YTi2Fe9 (R-3m, #166) / r2SCAN meta-GGA / ΔHf: -0.11 eV per atom
CaSc2O4 (Cmcm, #63) / HSEsol / ΔHf: -3.62 eV per atom
tetragonal BaO2 (I4/mmm, #139) / r2SCAN+rVV10 / ΔHf: -2.17 eV per atom [observed: formation enthalpy = -634.2 kJ/mol, or -2.191 eV/atom (298 K, Kubaschewski thermochemical tables)]
FeIn3Al8Sb12 (P1, #1) / r2SCAN+rVV10 / ΔHf: -0.15 eV per atom